DFT results

## Tl₂ZnF₄ [No. 139]
HSE results
calculated smallest direct gap: 4.93 eV
density: 7.42 g/cm3
ΔE vs. competing phases: -5 meV/atom

## Ba3Y4O9 [R32]
HSE results
calculated smallest direct gap: 4.79 eV
lab value: Ba3Y4O9 (R3): band gap 5.59 eV (powder, diffuse reflectance)

## CaAlSiH [No. 156]
GGA-PBE results
calculated smallest direct gap: 1.24 eV

## cubic lanthanum aluminate [No. 221]
GGA-PBE results
calculated smallest direct gap: 3.63 eV
lab value: LaAlO3 (perovskite, R-3c): band gap 5.6 eV